Calculated properties

According to PBE, ScLuBiAlO6 in R3 (at the lattice parameters of ScGaBiAlO6) has a calculated direct band gap of 2.473 eV.
At the HSE06 level, K2TaNbO6 (potassium tantalum niobium oxide) in Amm2 shows a calculated direct band gap of 3.209 eV.
At the PBE level, Ba4GeSeTe4 in R3m shows a calculated direct band gap of 0.831 eV.
At the PBEsol level, Ba2ZrTiO6 (barium zirconium titanium oxide) in P4/mmm (ε_[001] = +4.5%, uniaxial) shows a calculated direct band gap of 2.264 eV.
According to RPBE, berlinite AlPO4 in P3221 (at p = 10 GPa) has a calculated direct band gap of 6.303 eV.
At the GW (G₀W₀@PBE) level, 1T-HfSe2 in P-3m1 (under +2.4% shear between [11-20] and [0001]) shows a calculated direct band gap of 2.027 eV. In experiments on unstrained HfSe2 (1T, P-3m1), the smallest direct gap is 2.02 eV (reflectivity).
At the PBE level, MgZnSe2 (magnesium zinc selenide) in R-3m shows a calculated direct band gap of 0.622 eV.
At the GLLB-SC level, SnSi5 in Imm2 shows a calculated direct band gap of 0.905 eV.
At the RPBE+D3 level, Al4As3Sb in Cm (on the lattice of Ga4As3Sb) shows a calculated direct band gap of 1.069 eV.
At the PBE level, Cd2SeSO8 in Pm ((001) in-plane biaxial strain of +2%) shows a calculated direct band gap of 2.304 eV.
At the HSE06 level, a sheet of ScTeCl (+2.4% in-plane uniaxial strain perpendicular to the shortest lattice vector) shows a calculated direct band gap of 3.174 eV.
At the PBE level, CdZnTe2 (cadmium zinc telluride) in P3m1 (under uniaxial strain of -3% in the [11-20] direction, other dimensions fixed) shows a calculated direct band gap of 0.601 eV.
According to r2SCAN0, MgSiN2 in P3m1 has a calculated direct band gap of 3.771 eV. In experiments on MgSiN2 (Pna21), the smallest direct gap is 6.35 eV (film, optical transmittance).
At the LDA level, InGaSe2 in P-6m2 shows a calculated direct band gap of 0.325 eV.
At the r2SCAN+rVV10 level, WSSe in P-3m1 ((0001) in-plane biaxial strain of -2.4%) shows a calculated direct band gap of 2.060 eV. Measurements on WSSe (alloy, P63/mmc) find an optical gap of 1.77 eV (1 layer, micro-photoluminescence peak).
At the PBE0@PBE level, W4S3Se5 in Cm (ε_[010] = +3%, uniaxial) shows a calculated direct band gap of 2.462 eV.